DFT results

Crystal, Symmetry, Theory, Result, experiment
1T-ZrS2, P-3m1, "r2SCAN, of the electrons alone, at long wavelengths", refractive index 2.744; birefringence 0.925, refractive index 3.14 (in the basal plane)
KBH4 (potassium tetrahydridoborate), P3m1, r2SCAN+rVV10, volume 12 Å³/atom, KBH4 (P42/nmc): volume 12.01 Å³/atom (diffraction)